Mg₇Pd₂Ag (P3m1) by r²SCAN → volume 20.2 Å³/atom
CdHgZnSe₃ (P3m1), neutral selenium on the mercury site (site 1 of 2), cell size N_atoms = 36 by r²SCAN → mean outward shift of the defect site's first shell of neighbours 0.004 Å, largest shift of a host atom 1.272 Å
Cr₂MoVO₆ (R3), bismuth substituting for chromium (site 2 of 2), substituted fraction x = 1/8 by LDA (remark: doubtful: it includes the strain energy of another functional's geometry) → substitution energy 4.88 eV
(110)-oriented Pt₃S₄Te₂ surface (C2/m), 11.3 Å thick by r²SCAN → work function 5.10 eV
ScPtZn (P6̄2m) by GGA-PBEsol → bulk modulus 129 GPa
NbSe₂ (P6₃/mmc), germanium substituting for niobium (site 1 of 2), substituted fraction x = 1/12 by MACE-MPA-0 (machine-learned potential) (remark: doubtful: it includes the strain energy of another functional's geometry) → substitution energy 2.79 eV
TlI3 (Pnma) by HSE06 → volume 43.3 Å³/atom
Y₃SnTe₂ (Immm) by r²SCAN → lattice constant a 4.396 Å, lattice constant b 6.180 Å, lattice constant c 13.19 Å
ScAuGa (P6₃/mmc) by HSE06 → theoretical band gap 0.00 eV
PbCd3Se2Te2 (Amm2), (010) surface, 15.1 Å film by GGA-PBEsol → theoretical smallest direct gap 1.523 eV
post-perovskite MgGeO₃ (Cmcm) by rSCAN → theoretical widest gap near the Fermi level 3.615 eV, theoretical gap between filled and empty levels 3.615 eV; vs experiment: MgGeO3 (Pbca): optical gap 5.68 eV (polycrystal, 295 K, diffuse reflectance)
Fe2PdNi6 (C2/m), (001) surface, 21.4 Å film by r²SCAN → net magnetic moment 1.17 μB/atom
ScPd₂Cu, slab model of the (100) surface, thickness ≈ 10 Å, indexed as {110} in the underlying tetragonal cell, Ag substituted for the outermost Cu by r²SCAN → work function 3.93 eV
Ag2MnSnBr6 (R-3) by PBEsol+SOC → net magnetic moment 0.50 μB/atom
YSc₂ZrSb₂ (I4mm), niobium substituting for zirconium, substituted fraction x = 1/5 by HSE06 → density of states within about 0.4 eV of the Fermi level 0.610 states/eV per atom
Hf₃Zr₃Ti₂N₈ (Cm) by HSE06 → density of states within about 0.4 eV of the Fermi level 0.301 states/eV per atom